Simulation summary

According to DFT-PBEsol, Al₂Ru (#164) has a volume of 14.7 Å³ per atom. According to GLLB-SC, rock-salt RbBr (Fm-3m) has a calculated band gap of 8.47 eV. As measured, it has a band gap of 7.4 eV (rocksalt). At the DFT-PBEsol level, S (sulfur) (#152) (remark: doubtful) shows a volume of 24.9 Å³ per atom. In experiments on S (Fddd), the volume is 25.76 Å³/atom (298 K, diffraction). At the DFT-PBEsol level, PdNi7Ge4Si4 (Pm) shows a calculated band gap of 0.00 eV. At the GFN1-xTB (tight binding) level, In3BN4 (Cm) shows a volume of 14.3 Å³ per atom. At the DFT-r2SCAN level, ordered PbZr₀.₅Ti₀.₅O₃ (#25) ((001)-plane biaxial strain: +1%, cell clamped out of plane) (remark: without LO-TO splitting) shows a highest zone-center phonon of 722 cm⁻¹. According to DFT-PBEsol, YSc (#187) (+1.2% equibiaxial strain in (0001)) has a strain normal to the (0001) plane of -0.668 %. According to DFT (LDA), W2SnS6 (P3m1) has a formation energy of -0.69 eV per atom. According to DFT-PBE, ordered SrZr₀.₅Hf₀.₅O₃ (#99) has an energy relative to the P4/mmm structure of -1.08 meV/atom. According to DFT-PBE, HfPtSi (#216) has a lowest optical phonon at the zone centre (negative if imaginary) of 177.7 cm⁻¹, a mean electronic relative permittivity of 15.65, a long-wavelength refractive index (mean over directions) of 3.956 and a birefringence (extraordinary less ordinary index) of 0.000. At the optB88-vdW level, PtBi (Pm-3m) shows a transverse speed of sound in a polycrystal of 1.140 km/s and an elastic Debye temperature of 136.0 K. Measurements on PtBi (P63/mmc) find a Debye temperature of 158 K (from the low-temperature heat capacity, on a single crystal). According to DFT-r2SCAN, KAgF₂ (#164) has a formation energy of -1.99 eV per atom. According to DFT (LDA), an ultrathin sheet of ordered In₀.₅Ga₀.₅S₀.₅Se₀.₅ (remark: doubtful) has an ionization energy of 6.55 eV. According to Stillinger-Weber (force field), an ultrathin sheet of ordered W₀.₅Mo₀.₅Te₂ (biaxially strained in plane by +0.8%) has an energy relative to the unstrained cell of 1.531 meV/atom and a mean in-plane stress, positive in tension of 0.816 N/m. At the PBE+D3(BJ) level, ZrTe₂ (zirconium ditelluride) (#164) (+0.75% equibiaxial strain in (0001)) shows a lowest optical phonon at the zone centre (negative if imaginary) of 101.0 cm⁻¹. At the SevenNet-0 (machine-learned potential) level, NiCuAl₂ (#123) (remark: doubtful: it relaxed to a cell whose proportions differ from the given one's by over 8%) shows a volume of 12.8 Å³ per atom.